Computed values

compound & symmetry & case & functional & remark & result & experiment \\
\hline
fcc nickel & - & - & PET-OMat-S (machine-learned potential) & - & Voigt–Reuss–Hill shear modulus 93.12 GPa; Young's modulus E in the Hill approximation 242.9 GPa; elastic stiffness constant C11 283.6 GPa; elastic stiffness constant C12 168.2 GPa; elastic stiffness constant C44 128.4 GPa & shear modulus 80 GPa, Young's modulus 207 GPa, C11 248.1 GPa (fcc, 298 K), C12 154.9 GPa (fcc, 298 K), C44 124.7 GPa (single crystal, 293 K, adiabatic) \\
ScYSi2O7 & C2/m & ordering with C2 symmetry, 67% of pairs unlike & r2SCAN & - & cell volume per atom 12.2 Å^3/atom & - \\
2H-germanium & - & +1.2% (10-10) biaxial strain & Tersoff (force field) & without LO-TO splitting & highest optical phonon frequency at Γ 327 cm-1 & unstrained Ge (4-layer polytype, P63/mmc): highest zone-centre phonon 299 cm⁻¹ (powder, Raman) \\
Al5Ta & R-3c & +0.75% [0001] uniaxial strain & PBEsol & - & density of states within about 0.4 eV of the Fermi energy 0.282 states/eV per atom; σ_uniaxial (tensile > 0) 1.789 GPa & - \\
HfTiCu2Ge2 & Cmmm & - & PET-MAD-S 1.6 (machine-learned potential) & - & cell volume per atom 15.2 Å^3/atom & - \\
Cu8PdMg3 & P-4m2 & - & revPBE & - & density of states within about 0.4 eV of the Fermi energy 0.353 states/eV per atom & - \\
SrI2 & Fm-3m & - & PBEsol & - & bulk modulus 25 GPa & - \\
InNiBr3 & Pnma & - & PET-OMat-S (machine-learned potential) & - & cell volume per atom 27.5 Å^3/atom & - \\
Co3Sn2S2 & R-3m & no spin & PBE & - & density of states within about 0.4 eV of the Fermi energy 0.572 states/eV per atom & - \\
Cd2BeSe2Te & P3m1 & - & PBE & - & harmonic average of the effective mass of holes over crystal directions 0.232 m₀; Voigt–Reuss–Hill shear modulus 19.22 GPa; Young's modulus E in the Hill approximation 50.82 GPa; elastic stiffness constant C11 73.20 GPa; elastic stiffness constant C12 31.92 GPa & - \\
Li2MgMn3O8 & R-3m & - & PBE & - & maximum local spin moment 2.466 μ_B & Li2MgMn3O8 (cation-ordered cubic spinel, P4332): ordered moment 3 μB (powder, for Mn, 1.8 K, SQUID magnetisation isotherm up to 7 T) \\
Cd7S6Se & R3m & - & MS2 & - & computed band gap 1.00 eV & - \\
SnGe2Se3 & Cm & shear strain of +4.5% between the [001] and [010] directions & LAK & - & computed smallest valence-to-conduction band gap at the same k-point 0.451 eV & - \\
silicon dioxide & Ima2 & +2% [100] uniaxial strain & optB88-vdW & - & computed band gap 6.22 eV & unstrained SiO2 (P3221): optical gap 9.65 eV (low-loss EELS onset) \\
ZrCe3O8 & C2/m & - & PBEsol & - & a 12.42 Å; unit cell dimension b 3.772 Å; length of lattice vector c 6.512 Å; density ρ 7.066 g/cm³; avg. NN distance r_NN 2.253 Å; angle between the a and c axes of the conventional cell 99.90 ° & - \\
Ta2VN3 & P-6 & - & PBEsol & - & cell volume per atom 10.5 Å^3/atom & - \\